formula & symmetry & system & method & remark & result & measured \\
\hline
AgCu$_{3}$O$_{2}$ & Cmce, #64 & uniaxial strain ε = +1% along [100] & DFT (PBEsol) & - & energy relative to the unstrained cell 0.112 meV/atom; uniaxial stress, positive in tension 0.295 GPa & - \\
LaPtAl3 & I4mm & - & DFT (PBE) & - & volume 20.6 Å³/atom & - \\
LaY$_{3}$Pt$_{4}$Bi$_{4}$ & Cm, #8 & (001) in-plane biaxial strain of -1.2% & DFT (PBEsol) & - & volume 24.8 Å³/atom & - \\
TiMoRu2 & P4/mmm & - & MACE-MPA-0 (machine-learned potential) & - & volume 14.5 Å³/atom & - \\
Ba$_{2}$SnTiO$_{6}$ & P4/mmm, #123 & - & DFT (PBE) & - & mean electron mass 0.38 m_e & - \\
Mn3TeO6 & R-3 & -2.25% biaxial strain in the (11-20) plane & DFT (PBEsol) & not the ground state & volume 11.8 Å³/atom & unstrained Mn3TeO6 (R-3): volume = 12.11 Å³/atom (293 K, diffraction) \\
Mn2P2O7 & P21/c & -1.6% biaxial strain in the (001) plane & DFT-LDA & not the ground state & volume 10.8 Å³/atom & unstrained Mn2P2O7 (C2/m): volume = 11.45 Å³/atom (diffraction) \\
Hf$_{2}$ZrSnO$_{8}$ & Pmm2, #25 & - & GW (G0W0 from PBE) & - & calculated smallest direct gap 3.955 eV & - \\
Ru4CSi3 & R3 & - & DFT (PBE) & doubtful: the gap is so narrow that the bands may be crossed or inverted & calculated band gap 0.02 eV & - \\
FeInGaO$_{4}$ & R3m, #160 & - & DFT (PBE) & not the ground state & density of states within about 0.2 eV of the Fermi level 0.427 states/eV per atom; spin polarisation near the Fermi level -92.76 %; largest spin moment on one atom 3.353 μB & - \\
MnPtSb & F-43m & - & revPBE & - & net moment 1.35 μB/atom & saturation moment per atom = 1.32 μB (C1b) \\
LiCuO$_{2}$ & Cmcm, #63 & - & MACE-MPA-0 (machine-learned potential) & - & energy of formation -1.18 eV/atom & - \\
24R-SiC & R3m & +3% biaxial strain in the (0001) plane, other dimensions held & Tersoff (force field) & - & energy relative to the unstrained cell 33.01 meV/atom; mean in-plane stress, positive in tension 15.95 GPa & - \\
nantokite (copper(I) chloride) & - & initialized in the R3m phase & CHGNet 0.3.0 (machine-learned potential) & - & bulk modulus 62 GPa & bulk modulus = 39.3 GPa (sphalerite) \\
TiMoN$_{2}$ & P$\bar{6}$m2, #187 & - & PET-OMat-S (machine-learned potential) & without LO-TO splitting & top optical phonon 623 cm-1 & - \\
Ga$_{2}$BP$_{3}$ & Imm2, #44 & at 20 gigapascals & DFT (PBEsol) & - & hole mass (harmonic mean over directions) 0.253 m_e & - \\